First-principles data

compound  symmetry  case  functional  remark  result  experiment
ordered W$_{0.5}$Mo$_{0.5}$Se$_{3}$  P4/mmm, no. 123  -  DFT (LDA)  doubtful: it includes the strain energy of another functional's geometry  formation energy per atom 0.25 eV/atom  -
TiMoSeTe$_{3}$  P3m1, no. 156  -  rev-vdW-DF2  -  formation energy per atom -0.48 eV/atom  -
Na$_{3}$Ag$_{2}$F$_{5}$  R-3m, no. 166  -  SevenNet-l3i5 (machine-learned potential)  -  frequency of the lowest Γ-point optical mode (negative values denote imaginary frequencies) 28.33 cm^-1  -
L12 PdCu3  Pm-3m  -  EAM (force field)  -  volume per atom 12.7 Å³ per atom  volume 12.56 Å³/atom (diffraction)
Bi$_{2}$FeScO$_{6}$  P4/mmm, no. 123  -  PBEsol+U  -  electronic density of states near the Fermi level (within about 0.2 eV) 0.492 states/eV per atom; spin polarization near the Fermi level -76.80 %; largest atomic spin magnetic moment 2.063 μ_B  -
RuAuAg2  Pmm2  -  PET-OMat-S (machine-learned potential)  without LO-TO splitting  top zone-centre optical mode 175 cm^-1  -
tetragonal MoSi$_{2}$  -  -  optB86b-vdW  -  electronic density of states near the Fermi level (within about 0.2 eV) 0.086 states/eV per atom  -
YSc2InN4  I4/mmm  -2.4% uniaxial strain along [110]  DFT (r2SCAN)  doubtful  directionally averaged hole effective mass (harmonic mean) 0.522 m0  -
B$_{2}$NP  P-3m1, no. 164  -  DFT (LDA)  -  electronic density of states near the Fermi level (within about 0.2 eV) 0.287 states/eV per atom; avg. Fermi velocity v$_{F}$ 9.691 10⁵ m/s  -
ZrSiC$_{2}$  P6$_{3}$mc, no. 186  -  optB86b-vdW  -  volume per atom 13.3 Å³ per atom  -
Heusler FeCo$_{2}$Si  -  -  MACE-MPA-0 (machine-learned potential)  -  volume per atom 11.1 Å³ per atom  -
Ta$_{4}$VN$_{5}$  I4/m, no. 87  -  DFT (LDA)  -  calculated bandgap energy 0.00 eV  -
AlF3  Cmcm  -  DFT-PBE  -  calculated bandgap energy 7.48 eV  AlF3 (R-3c): band gap 11.0 eV (approximate value)
Zr$_{3}$S$_{5}$Te  -  ultrathin sheet  MACE-MPA-0 (machine-learned potential)  -  formation energy per atom -1.42 eV/atom  -
CsInSe  Cmcm, no. 63  -  PBE0  -  calculated minimum direct band gap 1.307 eV  -
ZnTlGaO$_{4}$  R3m, no. 160  at 3 GPa  DFT-PBEsol  -  lattice parameter a 3.363 Å; lattice constant c 25.84 Å; density ρ 7.943 g/cm³; mean NN distance 1.987 Å; shortest Tl–X distance (X in the first shell) 2.246 Å; longest center-to-vertex distance in the Tl coordination polyhedron 2.263 Å  -